First-principles data

Formula, Space group, Case, Theory, Average volume per atom [Å³/atom], observed
Ca2MgNi4Al3, P-4m2, -0.8% uniaxial strain along [001], r2SCAN, 17.2, -
trigonal HfPtS3Te, P3m1, -, r2SCAN+rVV10, 23.1, -
monoclinic ordered ZrSe1.25S0.75, Pm, -, r2SCAN+D3(BJ), 24.9, -
B-type O3Sc2, -, -, rigid-ion Morse (force field), 11.6, "O3Sc2 (Ia-3): volume 11.89 Å³/atom (296 K, diffraction)"
monoclinic Br2CuFeI2, C2, -, MACE-MPA-0 (machine-learned potential), 36.9, -
tetragonal Au6GeIn, I4/mmm, -, SevenNet-0 (machine-learned potential), 19.2, -
Hf3Zr3CoBi2, P-62m, +0.5% biaxial strain in the (0001) plane, PBEsol, 21.2, -
orthorhombic BiGaO4, Cmmm, -, PBEsol, 11.9, -